First-principles data

At the HSE06 level, Ag2SiP2 (I-42d) shows a calculated E<sub>g</sub>^dir of 0.70 eV, a mass per unit volume of 5.52 g/cm3 and a signed distance to the hull of all other phases (positive above) of -35 meV atom⁻¹.
According to r2SCAN+rVV10, Co<sub>2</sub>I<sub>3</sub>Cl (I4<sub>1</sub>/acd, no. 142) has a largest atom-resolved magnetic moment of 2.38 μB, a saturation magnetisation μ_0M_s of 0.00 T and an energy gain of the FM state over the most stable alternative spin configuration of -32 meV per magnetic atom.
As measured, RhAsS (phase not stated) has a band gap of 1.2 eV. According to r2SCAN, RhAsS (Pca2<sub>1</sub>, no. 29) (non-spin-polarized) has a calculated bandgap energy of 1.36 eV.
As measured, UVN2 (Pnma) has a volume of 11.57 Å³/atom (diffraction). According to PBE, UVN<sub>2</sub> (Pnma, no. 62) has a cell volume per atom of 11.5 Å^3/atom.
At the r2SCAN+rVV10 level, NaLiBe<sub>2</sub>N<sub>2</sub> (P2<sub>1</sub>, no. 4) shows a magnetic moment per atom of 0.00 μB per atom.
At the r2SCAN level, MgPt (P4/mmm, no. 123) shows a modulus of rigidity (G) of 66.6 GPa and an elastic modulus (E) of 172 GPa.
At the the RPA on formation and cohesion (on PBEsol's orbitals) level, BaRh<sub>6</sub>As<sub>4</sub> (I4/mmm, no. 139) shows a RPA atomization energy per atom of 4.77 eV per atom.
According to r2SCAN+U, Al<sub>2</sub>VO<sub>4</sub>(PO<sub>4</sub>) (Amm2, no. 38) has a bulk modulus B of 117 GPa.